Calculated properties

crystal & space group & case & experiment & functional & remark & calculated band gap [eV] \\
\hline
Y2NiZnSi2 & Pmm2 & at 5 GPa & - & HSE06 & - & 0.00 \\
cubic BN & - & +2.4% uniaxial deformation along [111] & unstrained BN (cubic, F-43m): band gap = 6.4 eV & DD-RSH-CAM & - & 6.61 \\
orthorhombic ScSbO$_4$ & Cmmm & ε$_{biax}$ = -3% in the (010) plane, all other strains zero & - & PBEsol & - & 2.17 \\
cubic BeCd$_3$S$_4$ & P$\bar{4}$3m & -0.5% (001) biaxial strain & - & HSE06 & - & 2.78 \\
trigonal InAl$_2$P$_3$ & P3m1 & at p = 2 GPa & - & HSE03 & - & 1.70 \\
AlB3As4 & R3m & at 10 GPa & - & HSE12 & doubtful & 0.51 \\
TlPF6 & R-3 & - & - & HSE06 & - & 7.50 \\
tetragonal CdTaN$_2$ & I4$_1$/amd & - & - & HSE06 & - & 0.00 \\
LuCo2Ge2 & Fmmm & - & - & PBEsol+DMFT & - & 0.00 \\
CsCl-type TiRe & - & - & - & r2SCAN & - & 0.00 \\
tetragonal MgZn$_2$O$_3$ & I$\bar{4}$m2 & - & MgZn2O3 (alloy, P63mc): band gap = 3.99 eV (film, optical transmission) & DD-RSH-CAM & - & 4.68 \\
trigonal InAl$_4$BP$_6$ & P3m1 & - & - & MS2 & - & 0.80 \\
orthorhombic In$_3$AlAs$_2$Sb$_2$ & Cmm2 & - & - & PBEsol+D3(BJ) & doubtful: the gap is so narrow that the bands may be crossed or inverted & 0.09 \\
monoclinic In$_2$GeBr$_2$I$_2$ & C2/m & lattice parameters set to In$_2$SnBr$_2$I$_2$ values & - & HSE06 & - & 1.80 \\
rhombohedral Cd$_4$SSe$_2$Te & R3m & ε$_{biax}$ = +2% in the (10$\bar{1}$0) plane, all other strains zero & - & LDA & - & 0.00 \\
monoclinic Al$_3$Ga$_2$NPAs$_3$ & Cm & - & - & evGW0@r2SCAN & - & 1.45 \\
tetragonal BaCaSr$_4$In$_2$O$_2$ & I4/mmm & under +2.25% shear between [001] and [100] & - & PBEsol & - & 0.00 \\
monoclinic CaV$_2$O$_6$ & C2/m & - & - & GW (G0W0 from r2SCAN) & - & 5.06 \\
cubic LiScC & F$\bar{4}$3m & +2% uniaxial deformation along [111] & - & HSE06 & - & 1.68 \\
monoclinic Sr$_2$SnSiO$_6$ & P2$_1$ & - & - & HSE06 & - & 4.38 \\
hexagonal Mg$_3$N$_2$ & P6$_3$/mmc & +2% (0001) biaxial strain & unstrained Mg3N2 (Ia-3): band gap = 2.8 eV & revPBE0 & - & 3.10 \\
tetragonal CdSiN$_2$ & I$\bar{4}$2d & at p = 8 GPa & - & HSE06 & - & 3.32 \\
monoclinic KNa$_2$H$_3$F$_6$ & C2/m & - & - & CAM-B3LYP & - & 11.97 \\
MgHg5Se2Te4 & Cm & at 2 GPa & - & HSE06 & - & 0.32 \\